First-principles data

[GGA-PBEsol] Ba2GeSe4 in Ama2: min. optical phonon freq. at Γ (imag. as negative) = 29.74 1/cm, direction-averaged optical dielectric constant = 6.286, orientationally averaged refractive index in the long-wavelength limit = 2.507
[PET-OMAD-S (machine-learned potential)] trigonal Ti-Ta-Al compound Ti2TaAl3 in No. 164: min. optical phonon freq. at Γ (imag. as negative) = 114.2 1/cm
[GGA-PBEsol] In2AlBAs4 in Amm2, at 4 GPa: min. optical phonon freq. at Γ (imag. as negative) = 34.85 1/cm
[rev-vdW-DF2] tetragonal Cs3Ag2I (cesium silver iodide) in No. 123: min. optical phonon freq. at Γ (imag. as negative) = 29.46 1/cm
[GGA-PBEsol] anatase titanium dioxide in No. 141, +2% biaxial strain in the (100) plane: min. optical phonon freq. at Γ (imag. as negative) = 99.65 1/cm, mean phonon thermal conductivity κph at a temperature of 300 K = 7.550 W/m·K, in-plane (⊥ c) lattice thermal conductivity at 300 K = 9.077 W/m·K, c-axis lattice thermal conductivity at 300 K = 4.497 W/m·K, lattice thermal conductivity (κxx + κyy + κzz)/3 at 300 K with one isotope per element = 7.568 W/m·K; vs expt.: TiO2 (I41/amd): thermal conductivity = 13.9 W/(m K) (film, 345 nm, in the basal plane, 295 K, beam-offset time-domain thermoreflectance), thermal conductivity = 4.3 W/(m K) (film, 345 nm, along c, 295 K, time-domain thermoreflectance); TiO2 (anatase, I41/amd): thermal conductivity = 5.7 W/(m K) (300 nm polycrystalline sputtered film, through-thickness, electrical conductivity below 3 S/m, pulsed light heating thermoreflectance)
[PET-MAD-S 1.6 (machine-learned potential)] tetragonal CaPbTe2 (calcium lead telluride) in No. 123: min. optical phonon freq. at Γ (imag. as negative) = 33.81 1/cm
[MACE-MPA-0 (machine-learned potential)] trigonal Ba-La-Ag-Sn compound BaLaAg2Sn2 in No. 164: min. optical phonon freq. at Γ (imag. as negative) = 42.71 1/cm
[GGA-PBEsol] hexagonal La2Cu2GeGa in No. 187: min. optical phonon freq. at Γ (imag. as negative) = 38.01 1/cm, ρab (phonon-limited, 300 K) = 77.64 uOhm cm, e-ph resistivity at 300 K (I ∥ c) = 261.8 uOhm cm, electron-phonon coupling strength λ = 1.205, mean free path of electrons at 300 K = 3.106 nm
[SevenNet-0 (machine-learned potential)] YCo4Ga in F-43m: min. optical phonon freq. at Γ (imag. as negative) = 103.7 1/cm
[GGA-PBEsol] tetragonal SrZn2GaSi (strontium zinc gallium silicide) in No. 107: min. optical phonon freq. at Γ (imag. as negative) = 80.69 1/cm
[PET-OMat-S (machine-learned potential)] orthorhombic V-Cu compound V3Cu5 in No. 38: min. optical phonon freq. at Γ (imag. as negative) = -40.31 1/cm
[GGA-PBEsol] Ba2SiS4 in P21/m: min. optical phonon freq. at Γ (imag. as negative) = 57.25 1/cm, direction-averaged optical dielectric constant = 5.080, orientationally averaged refractive index in the long-wavelength limit = 2.254